Calculated properties

1. Nb₂CrFe (space group P4/mmm, no. 123): DFT (PBEsol) density 8.701 g/cm³, mean distance to the nearest neighbour 2.629 Å, lattice constant a 3.044 Å, lattice constant c 6.049 Å, mean distance from the Nb site to its 8 nearest neighbours 2.630 Å
2. TiSe (space group Pm3̄m, no. 221): DFT (PBEsol) density 6.696 g/cm³, mean distance to the nearest neighbour 2.734 Å, lattice constant a 3.157 Å, mean distance from the Se site to its 2 nearest neighbours 2.734 Å
3. BiNbSi₂ (space group P6₃mc, no. 186): r2SCAN+D3(BJ) density 5.642 g/cm³, mean distance to the nearest neighbour 2.544 Å, lattice constant a 3.990 Å, lattice constant c 15.29 Å, mean distance from the Si site to its first shell of neighbours 2.577 Å
4. HfWV₂O₈ (space group Cmm2, no. 35): DFT (PBEsol) density 7.551 g/cm³, mean distance to the nearest neighbour 1.937 Å, lattice constant a 6.548 Å, lattice constant b 6.661 Å, lattice constant c 5.971 Å, mean distance from the V site to its 6 nearest neighbours 1.975 Å
5. GeInSb3S7 (space group P3m1): rVV10 density 4.473 g/cm³, mean distance to the nearest neighbour 2.706 Å, lattice constant a 3.941 Å, lattice constant c 21.45 Å, mean distance from the In site to its 6 nearest neighbours 2.727 Å
6. NbPtS₂Se₂ (space group C2/m, no. 12): rVV10 density 6.396 g/cm³, mean distance to the nearest neighbour 2.517 Å, lattice constant a 13.02 Å, lattice constant b 3.620 Å, lattice constant c 6.245 Å, β of the conventional cell 115.9 °
7. HfZr2GeO8 (space group Amm2): r2SCAN meta-GGA density 7.057 g/cm³, mean distance to the nearest neighbour 1.955 Å, lattice constant a 3.587 Å, lattice constant b 6.878 Å, lattice constant c 10.71 Å, mean distance from the Ge site to its 4 nearest neighbours 1.889 Å
8. ordered In₀.₅Ga₀.₅P₀.₅As₀.₅ (space group R3m, no. 160): DFT (PBE) density 4.795 g/cm³, mean distance to the nearest neighbour 2.506 Å, lattice constant a 4.131 Å, lattice constant c 20.41 Å, mean distance from the Ga site to its 4 nearest neighbours 2.487 Å
9. ordered Ba₀.₅Sr₀.₅WO₃ (space group Fm3̄m, no. 225): DFT (PBEsol) density 8.900 g/cm³, mean distance to the nearest neighbour 2.168 Å, lattice constant a 8.010 Å, mean distance from the W site to its 6 nearest neighbours 2.002 Å
10. ordered AlAs₀.₅Sb₀.₅ (space group P4̄m2, no. 115): DFT (PBE) density 4.920 g/cm³, mean distance to the nearest neighbour 2.687 Å, lattice constant a 5.201 Å, lattice constant c 3.127 Å, mean distance from the Al site to its 6 nearest neighbours 2.865 Å
11. MnNiInSn (space group F-43m): DFT (PBE) density 7.892 g/cm³, mean distance to the nearest neighbour 2.873 Å, lattice constant a 6.636 Å, mean distance from the In site to its 8 nearest neighbours 2.873 Å
12. TiO2-II (space group Pbcn): DFT (PBEsol) density 4.355 g/cm³, mean distance to the nearest neighbour 1.868 Å, lattice constant a 4.539 Å, lattice constant b 5.497 Å, lattice constant c 4.881 Å, mean distance from the Ti site to its 6 nearest neighbours 1.967 Å; vs experimental value: density 4.37 g/cm³ (srilankite), a = 4.531, b = 5.501, c = 4.906 Å (powder, on the paper's own axes)
13. GaGe (space group F4̄3m, no. 216): DFT (PBE) density 4.803 g/cm³, mean distance to the nearest neighbour 2.519 Å, lattice constant a 5.817 Å, mean distance from the Ga site to its 4 nearest neighbours 2.519 Å
14. NbSi₂ (space group P6/mmm, no. 191): DFT (PBEsol) density 5.708 g/cm³, mean distance to the nearest neighbour 2.556 Å, lattice constant a 4.360 Å, lattice constant c 2.635 Å, shortest distance from Nb to another atom 2.635 Å; vs experimental value: NbSi2 (C40, P6222): density 5.54 g/cm³
15. rock-salt RbF (space group Fm3̄m, no. 225): DFT (PBEsol) density 3.885 g/cm³, mean distance to the nearest neighbour 2.816 Å, lattice constant a 5.632 Å, mean distance from the Rb site to its 6 nearest neighbours 2.816 Å; vs experimental value: density 3.86 g/cm³ (halite type), a = 5.63 Å (NaCl structure, x-ray diffraction)
16. BaCrSb₂ (space group I4/mmm, no. 139): DFT (PBEsol) density 6.286 g/cm³, mean distance to the nearest neighbour 2.983 Å, lattice constant a 4.313 Å, lattice constant c 24.59 Å, mean distance from the Cr site to its 4 nearest neighbours 2.700 Å